DFT results

Compound	Space group	Case	Method	Remark	Result	expt.
GeSiS4	P-4m2	-	DFT-LDA	-	elastic constant C33 33.39 GPa; elastic constant C44 11.43 GPa; Poisson's ratio (Hill average) 0.281	-
chalcopyrite magnesium silicon arsenide	-	-	DFT (PBEsol)	-	elastic constant C33 68.22 GPa; elastic constant C44 40.88 GPa; Poisson's ratio (Hill average) 0.312; longitudinal speed of sound in a polycrystal 5.240 km/s; transverse speed of sound in a polycrystal 2.741 km/s; elastic Debye temperature 319.2 K	-
hexagonal MoSeTe	P6̄m2	-	rev-vdW-DF2	-	elastic constant C33 49.51 GPa; elastic constant C44 18.79 GPa	-
trigonal lutetium copper indium oxide (LuCu₂InO₄)	P3̄m1	-	DFT (PBE)	-	elastic constant C33 296.2 GPa; elastic constant C44 17.25 GPa; Poisson's ratio (Hill average) 0.361; longitudinal speed of sound in a polycrystal 4.974 km/s; transverse speed of sound in a polycrystal 2.319 km/s; elastic Debye temperature 318.1 K	-
CsLiS	P63/mmc	-	DFT (PBEsol)	-	elastic constant C33 51.00 GPa; elastic constant C44 16.09 GPa; Poisson's ratio (Hill average) 0.231; longitudinal speed of sound in a polycrystal 3.740 km/s; transverse speed of sound in a polycrystal 2.212 km/s; elastic Debye temperature 243.2 K	-
trigonal magnesium manganese telluride (MgMnTe₂)	P3m1	-	DFT (PBEsol)	not the ground state	elastic constant C33 59.43 GPa; elastic constant C44 9.00 GPa; largest spin moment on one atom 4.173 μB	-
trigonal ordered ZnS₀.₅Se₀.₅	P3m1	-	DFT (PBE)	-	elastic constant C33 122.9 GPa; elastic constant C44 24.43 GPa; Poisson's ratio (Hill average) 0.297; longitudinal speed of sound in a polycrystal 4.704 km/s; transverse speed of sound in a polycrystal 2.526 km/s; elastic Debye temperature 300.2 K	-
BaSrPCl	P4/mmm	-	DFT (PBEsol)	-	elastic constant C33 110.2 GPa; elastic constant C44 14.42 GPa; Poisson's ratio (Hill average) 0.257; longitudinal speed of sound in a polycrystal 4.220 km/s; transverse speed of sound in a polycrystal 2.415 km/s; elastic Debye temperature 256.3 K	-
Ga3InO6	R3	-	DFT (r2SCAN)	-	elastic constant C33 316.9 GPa; elastic constant C44 77.19 GPa; Poisson's ratio (Hill average) 0.315; longitudinal speed of sound in a polycrystal 7.006 km/s; transverse speed of sound in a polycrystal 3.640 km/s; elastic Debye temperature 556.6 K	-
wurtzite SiGe	P63mc	-	DFT (PBE)	-	elastic constant C33 179.3 GPa; elastic constant C44 44.52 GPa; Poisson's ratio (Hill average) 0.199; Vickers hardness (empirical estimate) 8.419 GPa; longitudinal speed of sound in a polycrystal 6.230 km/s; transverse speed of sound in a polycrystal 3.820 km/s	-
alpha-GeTe	R3m	-	vdW-DF-cx	-	elastic constant C33 75.03 GPa; elastic constant C44 55.17 GPa; Poisson's ratio (Hill average) 0.219; longitudinal speed of sound in a polycrystal 4.189 km/s; transverse speed of sound in a polycrystal 2.513 km/s; elastic Debye temperature 273.4 K	Poisson's ratio 0.27 (resonant ultrasound spectroscopy at room temperature), longitudinal speed of sound 3.3 km/s (polycrystal, resonant ultrasound spectroscopy), transverse speed of sound 1.8 km/s (polycrystal, resonant ultrasound spectroscopy), Debye temperature 205 K (trigonal, distorted NaCl, calorimetric, 3-D Debye fit to heat capacity, 50 K to room temperature)
trigonal potassium silver fluoride (K₂AgF₃)	P3̄m1	-	DFT (PBE)	-	elastic constant C33 50.54 GPa; elastic constant C44 8.90 GPa	-
trigonal GaBSb₂	P3m1	-	DFT-LDA	-	elastic constant C33 182.2 GPa; elastic constant C44 38.40 GPa	-
CdI2-type hafnium(IV) sulfide	-	-	PBE+D3(BJ)	-	elastic constant C33 44.37 GPa; elastic constant C44 12.28 GPa; Poisson's ratio (Hill average) 0.211	-
hexagonal Hf₂N₂S	P6₃/mmc	-	RPBE	-	elastic constant C33 257.6 GPa; elastic constant C44 69.05 GPa; Poisson's ratio (Hill average) 0.316; longitudinal speed of sound in a polycrystal 5.217 km/s; transverse speed of sound in a polycrystal 2.706 km/s; elastic Debye temperature 368.6 K	-
alpha-aluminium trifluoride	R3̄c	-	DFT (PBEsol)	-	elastic constant C33 165.7 GPa; elastic constant C44 73.25 GPa; Poisson's ratio (Hill average) -0.018; longitudinal speed of sound in a polycrystal 6.163 km/s; transverse speed of sound in a polycrystal 4.395 km/s; elastic Debye temperature 635.7 K	-
rhombohedral zinc tin nitride	R3̄m	at the lattice parameters of ZnGeN₂	DFT-LDA	-	elastic constant C33 593.2 GPa; elastic constant C44 124.4 GPa; Poisson's ratio (Hill average) 0.310; longitudinal speed of sound in a polycrystal 7.927 km/s; transverse speed of sound in a polycrystal 4.160 km/s; elastic Debye temperature 660.3 K	-
hexagonal niobium monoarsenide	P6̄m2	-	DFT (r2SCAN)	-	elastic constant C33 352.8 GPa; elastic constant C44 170.6 GPa	-
tetragonal silver lithium nitride (AgLi₂N)	P4/mmm	-	DFT (PBEsol)	-	elastic constant C33 257.6 GPa; elastic constant C44 15.29 GPa; Poisson's ratio (Hill average) 0.279; longitudinal speed of sound in a polycrystal 4.999 km/s; transverse speed of sound in a polycrystal 2.767 km/s; elastic Debye temperature 367.1 K	-
rhombohedral cesium trichlorogermanate	R3m	-	DFT (PBEsol)	-	elastic constant C33 23.45 GPa; elastic constant C44 14.07 GPa; Poisson's ratio (Hill average) 0.179; longitudinal speed of sound in a polycrystal 2.865 km/s; transverse speed of sound in a polycrystal 1.791 km/s; elastic Debye temperature 191.3 K	-
HgAs2O6	P-31m	-	vdW-DF	-	elastic constant C33 129.5 GPa; elastic constant C44 20.06 GPa; Poisson's ratio (Hill average) 0.337; longitudinal speed of sound in a polycrystal 5.008 km/s; transverse speed of sound in a polycrystal 2.482 km/s; elastic Debye temperature 354.8 K	-
tetragonal CdBrI	P4̄m2	-	DFT-LDA	-	elastic constant C33 22.47 GPa; elastic constant C44 8.42 GPa	-
wurtzite boron monophosphide	P6₃mc	-	r2SCAN+D3(BJ)	-	elastic constant C33 488.5 GPa; elastic constant C44 145.5 GPa; Poisson's ratio (Hill average) 0.119; Vickers hardness (empirical estimate) 26.71 GPa; longitudinal speed of sound in a polycrystal 11.68 km/s; transverse speed of sound in a polycrystal 7.675 km/s	BP (F-43m): Poisson's ratio 0.15 (polycrystal, derived from nanoindentation modulus and X-ray bulk modulus); BP (sphalerite (L.T.), F-43m): microindentation hardness 37 GPa
trigonal titanium disulphide	P3̄m1	-	optB88-vdW	-	elastic constant C33 48.39 GPa; elastic constant C44 16.20 GPa; Poisson's ratio (Hill average) 0.221	-
tetragonal ZrSi₅N₈	I4̄	-	GFN1-xTB (tight binding)	-	elastic constant C33 241.9 GPa; elastic constant C44 74.85 GPa	-
tetragonal ordered Cs₀.₅Rb₀.₅I	P4/mmm	-	DFT (PBEsol)	-	elastic constant C33 26.97 GPa; elastic constant C44 6.59 GPa; Poisson's ratio (Hill average) 0.250; longitudinal speed of sound in a polycrystal 2.306 km/s; transverse speed of sound in a polycrystal 1.331 km/s; elastic Debye temperature 124.7 K	-
θ-Ga₂Cu	-	at the lattice parameters of Al₂Cu	DFT (PBEsol)	-	elastic constant C33 120.2 GPa; elastic constant C44 39.98 GPa	-
tetragonal YCd₄PO₄	P4/mmm	-	DFT (r2SCAN)	-	elastic constant C33 154.9 GPa; elastic constant C44 32.41 GPa; Poisson's ratio (Hill average) 0.322; longitudinal speed of sound in a polycrystal 4.909 km/s; transverse speed of sound in a polycrystal 2.516 km/s; elastic Debye temperature 330.1 K	-
TiMoS4	P-6m2	-	GFN1-xTB (tight binding)	doubtful: it relaxed to a cell whose proportions differ from the given one's by over 8%	elastic constant C33 79.85 GPa; elastic constant C44 3.74 GPa	-
rhombohedral LiSr₃SbO₆	R3̄c	-	DFT (PBE)	-	elastic constant C33 172.1 GPa; elastic constant C44 40.17 GPa; Poisson's ratio (Hill average) 0.273; longitudinal speed of sound in a polycrystal 5.411 km/s; transverse speed of sound in a polycrystal 3.026 km/s; elastic Debye temperature 411.4 K	-
tetragonal lead strontium tin oxide (PbSrSn₂O₆)	P4/mmm	-	DFT (r2SCAN)	-	elastic constant C33 313.6 GPa; elastic constant C44 89.89 GPa; Poisson's ratio (Hill average) 0.259; longitudinal speed of sound in a polycrystal 6.202 km/s; transverse speed of sound in a polycrystal 3.538 km/s; elastic Debye temperature 492.0 K	-
rhombohedral barium cadmium fluoride (BaCdF₄)	R3̄m	-	DFT (PBEsol)	-	elastic constant C33 121.1 GPa; elastic constant C44 30.59 GPa	-